Calculated properties

At the HSE06 level, monoclinic CsRbNbI6 [C2] shows a computed Eg^dir of 1.30 eV. According to HSE06, InNb4Te4Se4 [R3m] has a computed Eg^dir of 1.07 eV. According to r2SCAN, La2MgTiO6 [C2/m] has a computed Eg^dir of 3.81 eV. At the HSE06 level, RbLi2SnF8 [P-1] shows a computed Eg^dir of 4.37 eV and a computed Eg^SOC of 4.37 eV. According to HSE06, Sr4PbCeO8 [P2/m] has a computed Eg^dir of 3.27 eV, a computed Eg^SOC of 3.06 eV and a computed SOC-corrected minimum direct gap of 3.27 eV. At the HSE06 level, cubic K2NaCo(NO2)6 [Fm-3] shows a computed Eg^dir of 4.47 eV and a computed Eg^SOC of 4.36 eV. At the r²SCAN+rVV10 level, rhombohedral Bi5Al3Br12 [R-3c] shows a computed Eg^dir of 1.83 eV and a computed Eg^SOC of 1.47 eV. According to HSE06, Cs4Zn2PbSn [Amm2] has a computed Eg^dir of 0.90 eV, a computed Eg^SOC of 0.91 eV and a computed SOC-corrected minimum direct gap of 0.91 eV. At the HSE06 level, Tl2PbPuCl8 [P2/m] shows a computed Eg^dir of 1.53 eV. According to HSE06, YbTe [Fm-3m] has a computed Eg^dir of 1.40 eV, a computed Eg^SOC of 0.61 eV and a computed SOC-corrected minimum direct gap of 0.82 eV. When it is measured, the band gap is 1.7 eV (lower end of a quoted experimental range). According to HSE06, monoclinic CaLaCrTiO6 [Pc] has a computed Eg^dir of 3.77 eV. According to HSE06, orthorhombic C6H2Cl4InN2S4 [Cmcm] has a computed Eg^dir of 0.92 eV. According to HSE06, beta-BIBO [P2_1/c] has a computed Eg^dir of 5.80 eV, a computed Eg^SOC of 4.60 eV and a computed SOC-corrected minimum direct gap of 4.70 eV. In the lab, BiB3O6 (C2) shows a band gap of 4.55 eV (single crystal). According to HSE06, monoclinic Fe(TeO3)F [P2_1/c] has a computed Eg^dir of 3.71 eV and a computed Eg^SOC of 3.61 eV. According to HSE06, hexagonal BaCuBi [P-6m2] has a computed Eg^dir of 0.85 eV and a computed Eg^SOC of 0.00 eV. At the HSE06 level, tetragonal Hf2ZrNi4Sb4 [I-42m] shows a computed Eg^dir of 1.24 eV, a computed Eg^SOC of 0.86 eV and a computed SOC-corrected minimum direct gap of 1.24 eV. At the HSE06 level, hexagonal LaTa7O19 (lanthanum heptatantalate) [P-6c2] shows a computed Eg^dir of 4.72 eV, a computed Eg^SOC of 4.59 eV and a computed SOC-corrected minimum direct gap of 4.63 eV. At the HSE06 level, monoclinic RbK2Na3Br6 [C2/m] shows a computed Eg^dir of 5.47 eV, a computed Eg^SOC of 5.29 eV and a computed SOC-corrected minimum direct gap of 5.29 eV. According to HSE06, monoclinic KBOF2 [P2_1/c] has a computed Eg^dir of 8.11 eV and a computed Eg^SOC of 8.11 eV. According to HSE06, Ca4Se3S [P2/c] has a computed Eg^dir of 3.02 eV, a computed Eg^SOC of 2.90 eV and a computed SOC-corrected minimum direct gap of 2.90 eV. According to HSE06, monoclinic HgH2S [C2/m] has a computed Eg^dir of 1.87 eV, a computed Eg^SOC of 1.48 eV and a computed SOC-corrected minimum direct gap of 1.76 eV. According to GW (G0W0@r²SCAN), monoclinic Sc2Se3 (scandium sesquiselenide) [C2/m] has a computed Eg^dir of 2.59 eV, a spectral weight of the quasiparticle peak at the VBM of 0.76, a QP renormalization factor Z_CBM of 0.74, a computed Eg^SOC of 1.81 eV and a computed SOC-corrected minimum direct gap of 2.57 eV. As measured, Sc2Se3 (Fddd) has a band gap of 2.13 eV. According to HSE06, monoclinic TlCr3V2S8 [Cm] has a computed Eg^dir of 1.79 eV and a computed Eg^SOC of 1.65 eV. At the HSE06 level, K2CuAsCl6 [C2] shows a computed Eg^dir of 2.88 eV and a computed Eg^SOC of 2.12 eV. At the HSE06 level, Er(BH4)3 [Fm-3c] (remark: 4f levels left out) shows a computed Eg^dir of 5.97 eV. According to r2SCAN, monoclinic Cs2ReClF6 [C2/m] has a computed Eg^dir of 0.51 eV and a computed Eg^SOC of 0.43 eV. At the HSE06 level, cubic perovskite barium lithium fluoride shows a computed Eg^dir of 8.75 eV and a computed Eg^SOC of 8.71 eV. In experiments on it, the optical gap is 10.08 eV (single crystal, VUV absorption edge) and the band gap is 9.8 eV. At the HSE06 level, RbCr4TiSe8 [C2/m] shows a computed Eg^dir of 0.84 eV. At the HSE06 level, monoclinic YTiO3 [Cc] shows a computed Eg^dir of 1.73 eV. In the lab, YTiO3 (perovskite, Pnma) shows a band gap of 1.0 eV (Mott insulator). At the HSE06 level, orthorhombic BaZnCl4 [Pnna] shows a computed Eg^dir of 6.27 eV and a computed Eg^SOC of 6.26 eV. At the HSE06 level, rhombohedral RaTa2V2O11 [R-3m] shows a computed Eg^dir of 4.10 eV, a computed Eg^SOC of 4.00 eV and a computed SOC-corrected minimum direct gap of 4.00 eV. At the HSE06 level, Ni2FeO2(BO3) [Pbam] shows a computed Eg^dir of 2.83 eV.